Computed values

We ran CHGNet 0.3.0 (machine-learned potential) on BiSbS3 (space group C2, no. 5) (+3% biaxial strain in the (001) plane, other dimensions held) and found that its strain energy Es is 3.546 meV per atom and its average in-plane stress (tensile positive) is 0.546 GPa.
When A-type Y2O3 (space group P-3m1, no. 164) is calculated with DFT-PBE, the hole effective mass (harmonic mean over directions) is 0.913 m0.
When CoVFeSi2 (space group Pbcm, no. 57) is calculated with DFT-PBE, the lattice constant a is 7.054 Å, the b-axis lattice constant is 6.908 Å and the cell length c is 4.857 Å.
We ran HSE06@PBE on SnSi2O6 (space group C222) and found that its computed Eg is 4.99 eV.
We ran DFT-r2SCAN on TaGeSi (space group P3_212, no. 153) and found that its formation enthalpy is -0.30 eV per atom.
We ran DFT-PBEsol on CuAlTe2 (space group P3m1, no. 156) (-3% biaxial strain in the (0001) plane, other dimensions held) and found that its minimum optical phonon frequency ω_min at the Γ point (imaginary modes negative) is 27.18 cm⁻¹.
When NiIn2SnO6 (space group P-6m2) (+3.6% biaxial strain in the (0001) plane) is calculated with LDA+U, the average DOS within approximately ±0.2 eV of the Fermi level is 0.126 states/eV per atom.
When LiSbTe2 (space group R-3m, no. 166) is calculated with PBE+D3, the effective mass of electrons is 0.15 m0.
When HfO2 (space group P4_2/nmc, no. 137) is calculated with DFT-PBEsol (remark: doubtful: two programs disagree under PBEsol), the total (electronic + ionic) dielectric constant is 81.7. Measurements on HfO2 (phase not stated) find a static permittivity of 25 (298 K).
We ran DFT-PBEsol on MgZnAs2O7 (space group C2/m, no. 12) (C2 order with 67% unlike pairs) and found that its hole effective mass (harmonic mean over directions) is 2.622 m0.
We ran DFT-PBE on Ag5PS4Cl2 (space group Amm2, no. 38) and found that its cell volume per atom is 22.2 A^3/atom. As measured, it has a volume of 21.53 Å³/atom (diffraction).
When Sb2S3 (space group P6_1, no. 169) (at 2 GPa) is calculated with PET-OMat-S (machine-learned potential), the cell volume per atom is 27.4 A^3/atom. As measured, Sb2S3 (Pnma) at ambient pressure has a volume of 24.16 Å³/atom (diffraction).
We ran DFT-HSE06 on ordered Sc0.5In0.5N (space group P4/mmm, no. 123) and found that its computed smallest direct gap is 1.540 eV.
When BiGaO3 (space group R-3c) (on the lattice of InGaO3) is calculated with DFT-PBE, the minimum optical phonon frequency ω_min at the Γ point (imaginary modes negative) is -137.1 cm⁻¹.
We ran CHGNet 0.3.0 (machine-learned potential) on ZrO2 (space group Pca21) and found that its cell volume per atom is 11.8 A^3/atom. Measurements on it find a volume of 11.28 Å³/atom (diffraction).
We ran PBE+D3(BJ) on InGa3Te4 (space group P3m1) and found that its cell volume per atom is 31.1 A^3/atom.
We ran DFT-PBE on RhCo (space group P-6m2, no. 187) and found that its formation enthalpy is 0.04 eV per atom.
We ran DFT-PBE on BiPTa2O4S4 (space group Cm, no. 8) and found that its cell volume per atom is 21.4 A^3/atom.
When ZrTi2N3 (space group I4/mmm, no. 139) is calculated with optB86b-vdW, the average DOS within approximately ±0.2 eV of the Fermi level is 0.393 states/eV per atom.
When FeCoPtRh (space group Pmmm) (on the lattice of FeCoPtNi) is calculated with WC, the magnetic moment is 1.11 μB/atom.
When CdZn5S4Se2 (space group P3m1, no. 156) (+1.6% uniaxial strain along [1-100]) is calculated with MS2, the cell volume per atom is 21.6 A^3/atom.
We ran DFT-r2SCAN on Na2CoSnO4 (space group C2/m, no. 12) (remark: doubtful) and found that its hole effective mass (harmonic mean over directions) is 6.787 m0.
We ran DFT-PBEsol on PtTiN2 (space group R-3m, no. 166) and found that its average DOS within approximately ±0.2 eV of the Fermi level is 0.647 states/eV per atom and its mean Fermi speed is 3.719 10⁵ m/s.
When BaO2 (space group Pnma, no. 62) (at 1.5 GPa) is calculated with DFT-PBE, the computed Eg is 3.64 eV.
We ran optB88-vdW on BiSbSTe2 (space group R3m, no. 160) and found that its K0 is 30 GPa.
When ordered AlAs0.5Sb0.5 (space group P-4m2, no. 115) (-2% uniaxial strain along [110]) is calculated with DFT-PBEsol (remark: without LO-TO splitting), the highest phonon wavenumber at q = 0 (without LO–TO splitting) is 360 cm⁻¹.
When WMo3S4Se4 (space group P3m1, no. 156) (+2.4% biaxial strain in the (0001) plane) is calculated with PBE+D3(BJ), the computed smallest direct gap is 1.075 eV.
We ran PET-MAD-S 1.6 (machine-learned potential) on CdBe4S3Se2 (space group R3m, no. 160) and found that its formation enthalpy is -0.98 eV per atom.
When Nb2RuCu (space group P4/mmm, no. 123) (-3% uniaxial strain along [001]) is calculated with DFT-PBEsol, the average DOS within approximately ±0.2 eV of the Fermi level is 0.803 states/eV per atom, the mean Fermi speed is 2.967 10⁵ m/s, the strain energy Es is 4.573 meV per atom and the σ (uniaxial, tension positive) is -2.917 GPa.
We ran DFT-PBE on Zn6GaBi (space group R-3m, no. 166) and found that its formation enthalpy is 0.12 eV per atom.
We ran MACE-MPA-0 (machine-learned potential) on Tl2ZnZrS4 (space group C2/m, no. 12) and found that its minimum optical phonon frequency ω_min at the Γ point (imaginary modes negative) is -53.31 cm⁻¹.
When TiHfGe2Si2 (space group C2, no. 5) is calculated with DFT (LDA) (remark: doubtful: it includes the strain energy of another functional's geometry), the formation enthalpy is -0.55 eV per atom.